TaW5Mo4 (P4/mmm); r2SCAN-L (remark: doubtful: it includes the strain energy of another functional's geometry); formation energy: -0.04 eV per atom
PtCo4Ni3 (P3m1); r2SCAN+rVV10; formation energy: 0.04 eV per atom
Al2MoC2 (P-6m2); DFT (LDA) (remark: doubtful: it includes the strain energy of another functional's geometry); formation energy: 0.17 eV per atom
TiCu4 (I4/m); BLYP (remark: doubtful: it includes the strain energy of another functional's geometry); formation energy: -0.06 eV per atom; vs measured: TiCu4 (Pnma): formation enthalpy = -27.65 kJ/mol, or -0.05731 eV/atom (calorimetry)
Mg3LuAl2N3O3 (C2/m); DFT (PBEsol); formation energy: -2.00 eV per atom
ordered Ba0.5Sr1.5Pb2Bi2S (Amm2); MS2 (remark: doubtful: it includes the strain energy of another functional's geometry); formation energy: -0.58 eV per atom
LaMnIn5 (P4/mmm); DFT (PBEsol); formation energy: -0.25 eV per atom
Y5Cu4Al (P4/mmm); PET-OMat-S (machine-learned potential); formation energy: -0.29 eV per atom
Y3AuZn2Al3 (P-62m); DFT (PBEsol); formation energy: -0.62 eV per atom
TiNiO3 (R3c); DFT (PBEsol) (remark: not the ground state); formation energy: -2.17 eV per atom; vs measured: TiNiO3 (R-3): formation enthalpy = -1202.4 kJ/mol (298 K)
SbAl4N2As3 (I-4m2); DFT (PBEsol); formation energy: -0.38 eV per atom
PbZn3Te4 (R3m); DFT (PBEsol); formation energy: -0.30 eV per atom
Ir3RhPt2 (P3m1); rMS-RPBEl (remark: doubtful: it includes the strain energy of another functional's geometry); formation energy: 0.08 eV per atom
Ti3Ni2Al (P4/mmm); DFT (PBEsol); formation energy: -0.38 eV per atom
PbGe9 (I-4m2); vdW-DF-cx (remark: doubtful: it includes the strain energy of another functional's geometry); formation energy: 0.10 eV per atom
V4Ir4Zn3Cu (I4mm); DFT (LDA) (remark: doubtful: it includes the strain energy of another functional's geometry); formation energy: -0.38 eV per atom
Lu3Se2S (Immm); DFT (r2SCAN); formation energy: -1.87 eV per atom
Pb2Si5C5Sn2 (R3m); MACE-MPA-0 (machine-learned potential); formation energy: 0.43 eV per atom
AuCu2In2 (I4mm); DFT (PBEsol); formation energy: 0.02 eV per atom
Nb4SiC2P (P-6m2); DFT (r2SCAN); formation energy: -0.78 eV per atom
Ni4AuSn5 (P4/mmm); MACE-MPA-0 (machine-learned potential); formation energy: 0.01 eV per atom
Mg2AgO6Br (R3); RPA@r2SCAN; formation energy: -0.84 eV per atom
CuSc4MnSe8 (R3m); DFT (r2SCAN); formation energy: -1.51 eV per atom
HfSn3S7Se (R3m); DFT (PBEsol); formation energy: -0.66 eV per atom